La$_{3}$Cu$_{3}$Sb$_{4}$ (I$\bar{4}$3d, cubic) (-0.75% biaxial strain parallel to (110)) was studied in HSE, where its calculated smallest direct gap equals 0.559 eV and its median energy of the optical transitions equals 2.632 eV.
Ba$_{4}$AsCl$_{5}$ (Immm, orthorhombic) was studied in HSE, where its calculated smallest direct gap equals 2.270 eV.
Within evGW0@r²SCAN, C$_{3}$H$_{5}$AuClN (P2$_{1}$/m, monoclinic) (under 2 GPa) is found to have a calculated smallest direct gap of 5.741 eV.
Within DFT-LDA, La4H11F (Cm) is found to have a calculated smallest direct gap of 1.750 eV.
WSe$_{2}$ (P$\bar{6}$m2, hexagonal) (under 0.5 GPa) was studied in HSEsol, where its calculated smallest direct gap equals 1.946 eV. In the lab, WSe2 (P63/mmc) at ambient pressure shows a smallest direct gap of 1.69 eV (0 K, reflectance of the A exciton).
Within GGA-PBEsol, 2H-CuAlO$_{2}$ (P6$_{3}$/mmc, hexagonal) ([1$\bar{1}$00]–[0001] shear strain: +2.25%) is found to have a calculated smallest direct gap of 2.536 eV.
Within r²SCAN, a sheet of WCrO6 (remark: doubtful) is found to have a calculated smallest direct gap of 1.325 eV.
Within r²SCAN, K$_{2}$HgCl$_{4}$ (C2/m, monoclinic) is found to have a calculated smallest direct gap of 3.293 eV.
Within DFT-LDA, C$_{10}$H$_{10}$Cl$_{2}$HgN$_{6}$O$_{2}$ (P$\bar{1}$, triclinic) (under 1.5 GPa) is found to have a calculated smallest direct gap of 1.987 eV.
C$_{7}$H$_{6}$N$_{4}$Se (P$\bar{1}$, triclinic) was studied in DD-r²SCANH, where its calculated smallest direct gap equals 3.901 eV.
Within HSE, Rb$_{2}$MgZn$_{2}$S$_{4}$ (C2/m, monoclinic) is found to have a calculated smallest direct gap of 3.878 eV.
Within r²SCAN+D3(BJ), Kr (P63/mmc) (at 1.5 GPa) is found to have a calculated smallest direct gap of 8.188 eV. Experimentally, Kr (Fm-3m) at ambient pressure has a band gap of 11.6 eV (exciton series limit in absorption and reflection).